Simulation summary

Within HSE06, Ga6AlAsSb6 (Imm2) (+1% strain along the [100] axis, no transverse cell relaxation) is found to have a calculated bandgap of 0.87 eV.

AgP2 (P21/c) (under biaxial strain of +1% in the (100) plane) was studied in LDA, where its calculated bandgap equals 0.62 eV.

GeSi3 (Pmma) (+1% uniaxial strain parallel to [100]) was studied in HSE06, where its calculated bandgap equals 0.98 eV.

Y2Ga2Se (R-3m) was studied in r²SCAN, where its calculated bandgap equals 0.00 eV.

MgTi2Cr (P4/mmm) (constrained to the MgTi2Mo lattice) was studied in GGA-PBEsol, where its calculated bandgap equals 0.00 eV.

Within HSE06, TiInSn (Cmcm) is found to have a calculated bandgap of 0.00 eV.

Ba2IrO4 (I4/mmm) (-1% uniaxial strain along [110]) was studied in HSE06, where its calculated bandgap equals 0.00 eV. When Ba2IrO4 (I4/mmm) is measured, the band gap is 0.11 eV (film, 295 K, optical absorption edge).

Within GGA-PBEsol, NbS (Pm-3m) is found to have a calculated bandgap of 0.00 eV.